First-principles data

Measurements on Mg0.5Zn0.5O (alloy, P63mc) find a band gap of 4.5 eV (film). When ordered Mg0.5Zn0.5O (Pmn2_1, No. 31) is calculated with HSE06@PBE, the calculated minimum direct band gap is 3.659 eV.
We ran HSE06@PBE on a two-dimensional structure of Bi2SnTe4 and found that its calculated minimum direct band gap is 1.143 eV.